ZrCo3B [Pm-3m] by HSE06 (remark: doubtful: the average over energy may be far from the value at the Fermi level itself, and can even change the other way) -> density of states within about 0.2 eV of the Fermi level 0.081 states/eV per atom
Ba2In6BiSb [Amm2, #38] by r2SCAN+SOC -> density of states within about 0.2 eV of the Fermi level 0.373 states/eV per atom
CsCl-type TiRu, -1.5% [111] uniaxial strain by HSE06 -> density of states within about 0.2 eV of the Fermi level 0.162 states/eV per atom, mean Fermi velocity 8.297 10⁵ m/s, energy relative to the unstrained cell 2.965 meV/atom, uniaxial stress, positive in tension -4.598 GPa
orthorhombic copper germanide, +3% biaxial strain in (010), no Poisson relaxation by SCAN -> density of states within about 0.2 eV of the Fermi level 0.282 states/eV per atom
AgCu4Sn [F-43m] by HSE06 -> density of states within about 0.2 eV of the Fermi level 0.346 states/eV per atom
cadmium oxide [Fm-3m, #225], -2.25% biaxial strain in (110), no Poisson relaxation by PBEsol -> density of states within about 0.2 eV of the Fermi level 0.179 states/eV per atom, mean Fermi velocity 2.338 10⁵ m/s, energy relative to the unstrained cell 13.97 meV/atom, mean in-plane stress, positive in tension -8.154 GPa
L21 ScCo2Sn, +1.5% equibiaxial strain in (001) by HSE06 -> density of states within about 0.2 eV of the Fermi level 0.460 states/eV per atom, spin polarisation near the Fermi level -55.35 %, largest spin moment on one atom 1.827 μB [expt.: unstrained ScCo2Sn (Fm-3m): ordered moment 0.55 μB (for Co, magnetization at 5 K)]
TiOsGa2 [F-43m] by r2SCAN -> density of states within about 0.2 eV of the Fermi level 0.131 states/eV per atom
Ba2MgSb2 [P-3m1, #164] by r2SCAN-L -> density of states within about 0.2 eV of the Fermi level 0.070 states/eV per atom
L12 TiRh3, +3% [001] uniaxial strain by rSCAN -> density of states within about 0.2 eV of the Fermi level 0.903 states/eV per atom, mean Fermi velocity 4.136 10⁵ m/s, energy relative to the unstrained cell 9.802 meV/atom, uniaxial stress, positive in tension 7.590 GPa
Sr2Mn4PbGe3 [Amm2] by r2SCAN (remark: doubtful: it relaxed to a cell whose proportions differ from the given one's by over 8%) -> density of states within about 0.2 eV of the Fermi level 0.320 states/eV per atom, spin polarisation near the Fermi level 16.71 %, shear modulus (Hill average) 35.60 GPa, Young's modulus (Hill average) 87.38 GPa, largest spin moment on one atom 4.060 μB, Poisson's ratio (Hill average) 0.227
CaYC4 [Cmmm, #65], +2% [001] uniaxial strain by PBEsol -> density of states within about 0.2 eV of the Fermi level 0.152 states/eV per atom, energy relative to the unstrained cell 2.821 meV/atom, uniaxial stress, positive in tension 3.056 GPa
Cr6O [P-31m] by HSE06 -> density of states within about 0.2 eV of the Fermi level 0.370 states/eV per atom, elastic constant C11 307.8 GPa, elastic constant C12 277.2 GPa, elastic constant C13 220.0 GPa, elastic constant C33 484.0 GPa, elastic constant C44 -338.1 GPa
CaLa2SiN [P4/mmm, #123] by r2SCAN -> density of states within about 0.2 eV of the Fermi level 0.420 states/eV per atom
Nb3Sb [Pm-3n] by optB88-vdW -> density of states within about 0.2 eV of the Fermi level 0.651 states/eV per atom
ScLa2Zn3 [P4/mmm, #123] by N12 -> density of states within about 0.2 eV of the Fermi level 1.121 states/eV per atom
tetragonal perovskite SRO [I4/mcm, #140], -1% equibiaxial strain in (110) by r2SCAN+SOC -> density of states within about 0.2 eV of the Fermi level 0.249 states/eV per atom, largest spin moment on one atom 1.415 μB, largest orbital moment on one atom, in size 0.031 μB [expt.: unstrained SrRuO3 (Pnma): ordered moment 1.4 μB (for Ru, neutron powder diffraction)]
GaAlNAs [P3m1, #156], external pressure of 9 GPa by PBEsol -> density of states within about 0.2 eV of the Fermi level 0.142 states/eV per atom, Drude plasma energy (mean over directions) 2.809 eV, Drude plasma energy (in the basal plane) 3.065 eV, Drude plasma energy (along c) 2.209 eV, resistivity times mean free path, ρλ (mean over directions) 38.57 10⁻¹⁶ Ω m², resistivity times mean free path, ρλ (in the basal plane) 31.08 10⁻¹⁶ Ω m²
TiRuCu4 [F-43m, #216], cell parameters taken from TiAgCu4 by r2SCAN-L -> density of states within about 0.2 eV of the Fermi level 1.101 states/eV per atom
Ag2ZnAsS4 [I-42m, #121] by SG4 -> density of states within about 0.2 eV of the Fermi level 0.331 states/eV per atom
SrAg5 [P6/mmm, #191] by AM05 -> density of states within about 0.2 eV of the Fermi level 0.393 states/eV per atom
γ-molybdenum monocarbide, +3% biaxial strain in (10-10), no Poisson relaxation by PBEsol -> density of states within about 0.2 eV of the Fermi level 0.229 states/eV per atom, mean Fermi velocity 5.200 10⁵ m/s, energy relative to the unstrained cell 50.06 meV/atom, mean in-plane stress, positive in tension 24.59 GPa
Sr3InO [Pm-3m, #221], cell parameters taken from Ba3InO by r2SCAN -> density of states within about 0.2 eV of the Fermi level 0.761 states/eV per atom
TiRu6Rh [Fm-3m, #225] by revTPSS -> density of states within about 0.2 eV of the Fermi level 0.995 states/eV per atom
PdAlO2 [P6_3/mmc, #194], cell parameters taken from PdGaO2 by MS2 -> density of states within about 0.2 eV of the Fermi level 0.117 states/eV per atom
Zr3S4Te2 [P-3m1, #164], external pressure of 1.5 GPa by rVV10 -> density of states within about 0.2 eV of the Fermi level 0.278 states/eV per atom
vanadium diboride [R-3m, #166], -0.8% [0001] uniaxial strain by WC -> density of states within about 0.2 eV of the Fermi level 0.195 states/eV per atom
V2B3 [Cmcm, #63], +2% biaxial strain in (001), no Poisson relaxation by r2SCAN -> density of states within about 0.2 eV of the Fermi level 0.403 states/eV per atom, energy relative to the unstrained cell 14.49 meV/atom, mean in-plane stress, positive in tension 13.38 GPa
IrAlO4 [Cmmm] by MS0 -> density of states within about 0.2 eV of the Fermi level 0.385 states/eV per atom
Ba2N2F [C2/c] by LDA -> density of states within about 0.2 eV of the Fermi level 0.401 states/eV per atom
NbPt2Cu [P4/mmm, #123] by PBEsol -> density of states within about 0.2 eV of the Fermi level 1.221 states/eV per atom, mean Fermi velocity 2.755 10⁵ m/s, elastic constant C11 302.1 GPa, elastic constant C12 232.3 GPa, elastic constant C13 185.9 GPa, elastic constant C33 376.7 GPa
HfNb2Mo3 [Cmmm, #65], cell parameters taken from TaNb2Mo3 by PBEsol -> density of states within about 0.2 eV of the Fermi level 0.861 states/eV per atom, Drude plasma energy (mean over directions) 7.693 eV, resistivity times mean free path, ρλ (mean over directions) 5.929 10⁻¹⁶ Ω m²